Q: What does DFT-r2SCAN give for orthorhombic La32O31Se8S16F [Pmm2]?
A: The total magnetic moment per atom is 0.0 μB/atom.

Q: What does DFT-r2SCAN give for Ni3Sn-type SnMn3?
A: The bulk elastic modulus is 76 GPa.
In experiments on SnMn3 (P63/mmc), the bulk modulus is 64.5 GPa (hexagonal kagome, antiferromagnetic, single crystal, 300 K, resonant ultrasound spectroscopy).

Task: estimate the HSE06, with the vacuum from r2SCAN+rVV10 result for the orthorhombic SnICl(101) surface [Pnma].
Answer: HSE06 ionisation potential (IP) 6.37 eV and hybrid-functional (HSE06) electron affinity at the most stable facet 3.34 eV

Task: estimate the r2SCAN+rVV10 result for the rhombohedral AlAg3Sb2S6(11-26) surface [R-3].
Answer: γ_surf 0.5 J/m^2